DFT-PBEsol predicts that cubic BaZrO<sub>3</sub> (biaxially strained by +2.4% in the (110) plane, cell otherwise fixed) has a computed direct band gap of 3.092 eV. Measurements on unstrained BaZrO3 (cubic perovskite, Pm-3m) find a smallest direct gap of 4.86 eV (UV-visible transmittance).
vdW-DF-cx predicts that ordered In<sub>0.5</sub>Al<sub>0.5</sub>P (space group R3m, No. 160) has a CBM effective mass of 0.37 mₑ.